Computed values

Formula, Symmetry, System, Theory, Remark, Result, experiment
K2PdS2, Immm, -, DFT (r2SCAN), -, atomic volume 24.2 Å³/atom, -
Ga16Ge8SeS7(100) surface, I-4, -, DFT (r2SCAN), -, surface energy per unit area 0.66 J/m2, -
La3Tl, Pm-3m, (110) surface, DFT (r2SCAN), -, work function Φ 2.80 eV, -
Ni2Se, Cmcm, -, DFT (r2SCAN), the magnetic order is undecided, maximum local magnetic moment 0.57 μB; saturation magnetic polarisation Js 0.00 T; abs((N_↑ − N_↓)/(N_↑ + N_↓)) at EF 0.00 %; magnetic energy difference ΔE = E_other − EFM (lowest-energy other order) -1 meV per magnetic atom, -
NpHBr2, P63/mmc, -, hybrid DFT (HSE06), -, calculated E_gap 3.27 eV, -
kotulskite (PdTe), P63/mmc, "(10-10) surface, sites: 1", "RPA, on RPBE's structures", -, H adsorption energy (RPA) 0.29 eV, -
Rb4OBr2, I4/mmm, -, r²SCAN+rVV10, -, bulk modulus B0 17 GPa, -
Pb3As2, R-3m, -, r²SCAN+rVV10, -, heat of formation -0.10 eV/atom, -
BaCu4Ge2(0001) surface, R-3m, -, RPBE, -, RPBE molecular adsorption energy of H2O -0.59 eV, -
orthorhombic yttrium tungstate, Pbcn, -, DFT (r2SCAN), -, heat of formation -2.85 eV/atom, formation enthalpy -4740 kJ/mol
CdZn3Se4, I-42m, -, r²SCAN+rVV10, -, D_calc 5.45 g/cm3; energy relative to competing phases 7 meV per atom; E_coh per atom 2.94 eV/atom, -
FeNbTe3, P21/m, start: HSE06, DFT (HSE06), -, HSE06 starting-point band gap for G0W0 0.49 eV, -
Zr5Si4, P21/c, no spin, DFT (r2SCAN), -, atomic volume 18.5 Å³/atom, -
InSn2Bi(103) surface, I-42d, -, r²SCAN+rVV10, -, surface energy per unit area 0.62 J/m2, -
HfNb5C4(001) surface, C2/m, -, DFT (r2SCAN), -, work function Φ 3.24 eV, -
Zn12ZrGe5O24(010) surface, P1, -, DFT (r2SCAN), -, surface energy per unit area 1.16 J/m2, -
Bi3SbTe6(10-2) surface, P21/m, -, DFT (r2SCAN), -, valence band maximum below the vacuum level 5.13 eV, -
NaCl-type manganese mononitride, -, -, DFT (r2SCAN), -, maximum local magnetic moment 3.30 μB; saturation magnetic polarisation Js 0.00 T; abs((N_↑ − N_↓)/(N_↑ + N_↓)) at EF 0.00 %; magnetic energy difference ΔE = E_other − EFM (lowest-energy other order) -121 meV per magnetic atom, "MnN (theta-MnN, tetragonally distorted NaCl type, I4/mmm): ordered moment 3.3 μB (for Mn, 300 K, neutron powder diffraction)"
Sr3LaO4, C2/m, -, DFT (r2SCAN), -, heat of formation -2.95 eV/atom, -
Li2PtSb(331) surface, F-43m, -, r²SCAN+rVV10, -, surface energy per unit area 0.92 J/m2, -
Cu2PtGa, P4/mmm, (111) surface, DFT (r2SCAN), -, surface energy per unit area 1.23 J/m2, -
post-perovskite magnesium metagermanate, Cmcm, -, r²SCAN+rVV10, -, magnetic moment 0.00 Bohr magnetons per atom, -
V2Pd5Pt5, C2/m, -, r²SCAN+rVV10, -, rigidity modulus 89 GPa; tensile modulus 237 GPa, -
Mg8HfPd40Sb7, I4/mmm, (112) surface, DFT (r2SCAN), -, surface energy per unit area 1.41 J/m2, -
TlZrTe2, P-3m1, -, DFT (r2SCAN), -, magnetic moment 0.00 Bohr magnetons per atom, -
LaGaAl, I41md, -, DFT (r2SCAN), -, D_calc 5.31 g/cm3; energy relative to competing phases 16 meV per atom; E_coh per atom 4.13 eV/atom; D(EF) 0.61 per eV per atom, -
CaPd4Sb2(100) surface, P42/mnm, -, DFT (r2SCAN), -, surface energy per unit area 0.97 J/m2, -
ScCuIn2(010) surface, Cmcm, -, r²SCAN+rVV10, -, surface energy per unit area 1.10 J/m2, -
Zr3InN, Cmcm, -, r²SCAN+rVV10, -, magnetic moment 0.00 Bohr magnetons per atom, -
CeIrIn2, Cmcm, -, DFT (r2SCAN), -, magnetic moment 0.00 Bohr magnetons per atom, -
Gd2Ti2O7, Fd-3m, -, r²SCAN+U, -, heat of formation -3.62 eV/atom, formation enthalpy -3823 kJ/mol (high-temperature oxide melt solution calorimetry)
MgRu5Ga6(011) surface, Immm, -, DFT (r2SCAN), -, work function Φ 3.81 eV, -